Calculated properties

compound  symmetry  system  method  remark  result  measured
MoAlGe  I4mm  -  DFT (PBEsol)  -  D(E) averaged from about 0.2 eV below to about 0.2 eV above EF 0.647 states/eV per atom; avg. Fermi velocity vF 2.930 10⁵ m/s  -
orthorhombic Mn2CuAl5  Amm2  -  SevenNet-l3i5 (machine-learned potential)  -  atomic volume 13.9 Å³ per atom  -
RuPtP  F-43m  -  DFT (PBEsol)  -  atomic volume 14.3 Å³ per atom  -
tetragonal Ti8CoPd3  P4/mmm  -  MACE-MPA-0 (machine-learned potential)  -  C44 73.88 GPa; Poisson's ratio (Voigt–Reuss–Hill average) 0.355; vL (polycrystal) 5.835 km s⁻¹; transverse acoustic velocity vT in polycrystalline form 2.769 km s⁻¹; elastic Debye temperature θD 371.2 K  -
NiAs-type ScTe  P63/mmc  -2.4% uniaxial strain along [11-20], other dimensions held  MACE-MPA-0 (machine-learned potential)  -  E_strain 4.473 meV atom⁻¹; uniaxial tensile stress (negative in compression) -2.405 GPa  -
rhombohedral CdBeSeTe  R3m  -  r²SCAN+rVV10  -  formation energy from the elements -0.45 eV/atom  -
orthorhombic PdAu5Zn4  Cmmm  on the lattice of PdAu5Cu4  HSEsol  -  calculated E_gap 0.00 eV  -
tetragonal Nb5MoCo4  P4/mmm  -  SOGGA  -  D(E) averaged from about 0.2 eV below to about 0.2 eV above EF 1.180 states/eV per atom  -
CaFeSb2O6  R3  -  HSE06 hybrid DFT  doubtful: the cell isn't fully relaxed  largest local spin magnetic moment μ_spin 3.679 μ_B  -
Heusler TaCo2Al  -  -0.5% biaxial strain in the (001) plane  MVS  -  D(E) averaged from about 0.2 eV below to about 0.2 eV above EF 0.206 states/eV per atom; avg. Fermi velocity vF 4.491 10⁵ m/s; spin polarization near the Fermi level 99.16 %; largest local spin magnetic moment μ_spin 1.178 μ_B  unstrained TaCo2Al (Fm-3m): ordered moment 0.75 μB (for Co)
InVO4  Cmcm  at 5 GPa  r2SCAN meta-GGA  -  atomic volume 12.8 Å³ per atom  InVO4 (Cmcm) at ambient pressure: volume 13.53 Å³/atom (diffraction)
triclinic C16H12N2O8PtS4  P-1  at 8 GPa  TM  doubtful  hole eff. mass (directional harmonic avg.) 6.436 mₑ  -
rhombohedral CeNF  R-3m  -  HSE06 hybrid DFT  doubtful  me* 4.66 mₑ  -
Ca3Y3As2PS3  Cm  -  HSE06 hybrid DFT  -  atomic volume 23.9 Å³ per atom  -
GeSi5  P2/c  +2% biaxial strain in the (001) plane  TPSSh  -  calculated E_gap 0.75 eV  -
trigonal V5Mo  P-3m1  -  r²SCAN+SOC  -  D(E) averaged from about 0.2 eV below to about 0.2 eV above EF 1.404 states/eV per atom  -
Cd5Se3Te2  C2/m  at 1.5 GPa  MACE-MPA-0 (machine-learned potential)  -  atomic volume 25.1 Å³ per atom  -
Sc2BiS  R-3m  -  SevenNet-l3i5 (machine-learned potential)  -  atomic volume 22.3 Å³ per atom  -
MgHgZn2TeSe3  Cm  -1.5% biaxial strain in the (001) plane  r2SCAN meta-GGA  -  me* 0.13 mₑ  -
hexagonal SnSSe  P63mc  +1% biaxial strain in the (0001) plane  DFT-LDA  -  atomic volume 23.5 Å³ per atom  -
tetragonal Sn2CrTe2F2  P-4m2  +4.5% biaxial strain in the (001) plane, other dimensions held  r2SCAN meta-GGA  not the ground state  mean nearest-neighbour distance 2.660 Å; minimum distance from Sn to its nearest neighbors 2.557 Å; distance from tin to the furthest atom in its first coordination sphere 2.557 Å  -
orthorhombic V5Re6Si  Cmmm  -  BEEF-vdW  -  D(E) averaged from about 0.4 eV below to about 0.4 eV above EF 0.496 states/eV per atom  -
tetragonal Mn3FeNi4  P4/mmm  -  DFT (PBEsol)  -  atomic volume 11.6 Å³ per atom  -
Sc3Cu2Ag3  P-62m  -  DFT (PBEsol)  -  C44 39.58 GPa; Poisson's ratio (Voigt–Reuss–Hill average) 0.320; vL (polycrystal) 4.623 km s⁻¹; transverse acoustic velocity vT in polycrystalline form 2.381 km s⁻¹; elastic Debye temperature θD 305.9 K  -
orthorhombic HfCoGa2  Cmcm  -  PET-OMat-S (machine-learned potential)  -  Hill shear modulus 61.65 GPa; Young's modulus E in the Hill approximation 160.4 GPa; Poisson's ratio (Voigt–Reuss–Hill average) 0.301; vL (polycrystal) 4.609 km s⁻¹; transverse acoustic velocity vT in polycrystalline form 2.458 km s⁻¹; elastic Debye temperature θD 329.1 K  -
monoclinic FeS2I  C2/m  -  DFT (PBEsol)  -  net spin moment 0.00 μB/atom  -
monoclinic ordered In0.75Ga0.25S  Cm  -1% biaxial strain in the (100) plane  r²SCAN+D3(BJ)  -  distance from indium to the furthest atom in its first coordination sphere 2.765 Å; relative change in the (100) interplanar spacing 0.661 %  -
cubic YPtAu4  F-43m  -  HSE06 hybrid DFT  -  bulk modulus B 141 GPa  -
monoclinic Sc3WN4  P2/c  -  DFT (PBEsol)  -  atomic volume 10.6 Å³ per atom  -
Cd4HgSTe4  R3m  -  Stillinger-Weber (force field)  -  atomic volume 31.9 Å³ per atom  -
monoclinic Li2CrBr4  C2/m  +0.8% biaxial strain in the (010) plane  vdW-DF-C09  -  largest local spin magnetic moment μ_spin 3.703 μ_B  -
Hf2Ir2CoNiAl2  P-4m2  -  mBEEF  doubtful: it includes the strain energy of another functional's geometry  formation energy from the elements -0.93 eV/atom  -